First-principles data

Compound	Space group	System	Functional	Remark	Result	experiment
Mg4In2N	I41/amd	neutral N vacancy, 28-atom cell, from the pure elements	SevenNet-l3i5 (machine-learned potential)	-	ΔE_f 2.03 eV	-
CuZn3Ga	Cmcm	(100) surface, t_film = 4.3 Å	PBEsol	-	surface energy γ 0.95 J/m²	-
FeCoNi3Pt3	C2/m	-	MACE-MPA-0 (machine-learned potential)	-	average volume per atom 13.1 Å³/atom	-
Ca4IrO6	R-3c	S substituting for O, 1 in 24	PBE0	doubtful	computed largest eigenvalue gap in the neighborhood of the Fermi level 2.022 eV	-
Ti2MoAu	P4/mmm	-	HSE06	-	DOS within ~0.4 eV of E_F 0.613 states/eV per atom	-
MgScSe2	R3m	Cl replacing Se (Cl(Se)) (site 1 of 2), substituted fraction x = 1/14	PET-OMAD-S (machine-learned potential)	-	substitution energy 0.46 eV	-
Ni2CuAl	R-3m	-	AM05	doubtful: it includes the strain energy of another functional's geometry	formation enthalpy -0.07 eV per atom	Ni2CuAl (alloy, Pm-3m): formation enthalpy -0.4032 eV/atom (high-temperature direct reaction calorimetry)
ZrRu2SiGe	I4mm	-	r2SCAN	-	average volume per atom 16.0 Å³/atom	-
Rh2Sn	Pnma	(001) surface, t_film = 16.0 Å	SOGGA	doubtful: it includes the strain energy of another functional's geometry	surface energy γ 1.96 J/m²	-
Ni5Al	Pmmn	(001) surface, t_film = 9.9 Å	LDA	doubtful: it includes the strain energy of another functional's geometry	surface energy γ 3.07 J/m²	-
Mg4Rh2IrAu	C2/m	-	SCAN	-	DOS within ~0.4 eV of E_F 0.353 states/eV per atom	-
NaMnCl3	R-3	(0001) surface, t_film = 12.3 Å	PET-OMat-S (machine-learned potential)	-	surface energy γ 0.07 J/m²	-
TaW3S2Se6	P3m1	N replacing S (N(S)) (site 2 of 2), substituted fraction x = 1/6	rev-vdW-DF2	-	DOS within ~0.4 eV of E_F 0.277 states/eV per atom	-
PdTe5	P2/m	(100) surface, t_film = 10.2 Å	r2SCAN	-	mean distance to the closest neighbouring atom 2.739 Å; z_max − z_min of the slab's atomic positions 8.361 Å; closest atom–atom distance 2.651 Å	-
KCuH2	C2/m	(110) surface, t_film = 16.6 Å	PBEsol	-	E_vac − E_VBM 3.13 eV	-
CuI2Br	P2_1/m	(001) surface, t_film = 10.3 Å	PET-MAD-S 1.6 (machine-learned potential)	-	surface energy γ 0.17 J/m²	-
Cu2ScAlSe4	Fmm2	-	r2SCAN	-	cell parameter a 8.148 Å; lattice parameter b 8.152 Å; lattice parameter c 11.02 Å; density 4.675 g/cm^3; mean distance to the closest neighbouring atom 2.429 Å; mean interatomic distance between scandium and its 4 nearest neighbouring atoms 2.590 Å	-
WCoPt2	I4/mmm	Hf replacing W (Hf(W)), substituted fraction x = 1/9	r2SCAN	-	cell parameter a 3.817 Å; lattice parameter c 7.862 Å; mean distance between the dopant and its 12 nearest neighbours 2.795 Å; relative variation of the volume per atom 0.870 %	-
LiCrP2O7	P2_1	N replacing O (N(O)) (site 1 of 7), substituted fraction x = 1/28	r²SCAN+rVV10	-	net μ_spin per cell 11 μ_B; maximum spin magnetic moment on a single atom 2.557 μ_B	-
InSn2	I4/mmm	-	WC	-	average volume per atom 26.7 Å³/atom	-
Hf2NbB6	P6/mmm	-	OFR2	-	formation enthalpy -0.94 eV per atom	-
Ag3AsS4	Pmn2_1	(100) surface, t_film = 11.6 Å	HISS	-	electron affinity (EA) 3.94 eV	-
Ni5CuAl4	P4/mmm	(110) surface, t_film = 6.1 Å	HSE06	-	workfunction 4.82 eV	-
Cd7HgS2Se6	P3m1	neutral S vacancy (V(S)) (next to 4 Cd), supercell of 32 atoms	r2SCAN	-	average outward relaxation of the first-neighbor shell around the defect -0.315 Å; max. displacement of host atoms 0.773 Å	-
CoTi2Si2	P4/mbm	neutral Co-on-Si antisite defect (Co(Si)), 30-atom cell, μ_i = μ_i(pure element)	HSE06	doubtful: it includes the strain energy of another functional's geometry	ΔE_f 2.84 eV	-
CoCl3	C2/m	sheet, 3 layers	r²SCAN+rVV10	-	cleaving energy 0.26 J/m²	-
Cu2PdCo4Pt	P4/mmm	-	r2SCAN	-	net magnetization 1.07 μB per atom	-
AgCrTiS4	P2/m	Ni replacing Cr (Ni(Cr)), substituted fraction x = 1/4	r2SCAN	-	cell parameter a 5.961 Å; lattice parameter b 3.478 Å; lattice parameter c 12.65 Å; mean distance between the dopant and its 6 nearest neighbours 2.390 Å; relative variation of the volume per atom -1.049 %	-
PdZn3	Pm-3m	(111) surface, t_film = 6.6 Å	PET-OMat-S (machine-learned potential)	-	surface energy γ 0.76 J/m²	-
CaC6	P6_3/mmc	neutral Ca vacancy (V(Ca)), supercell of 42 atoms	HISS	-	DOS within ~0.4 eV of E_F 0.168 states/eV per atom	-
Ba3Au2Zn2As4	P-3m1	-	r2SCAN	-	cell parameter a 4.480 Å; lattice parameter c 16.66 Å	-
MnGaAl	Amm2	-	r²SCAN+rVV10	-	DOS within ~0.4 eV of E_F 0.437 states/eV per atom; spin polarization around the Fermi energy -18.11 %; maximum spin magnetic moment on a single atom 2.373 μ_B	-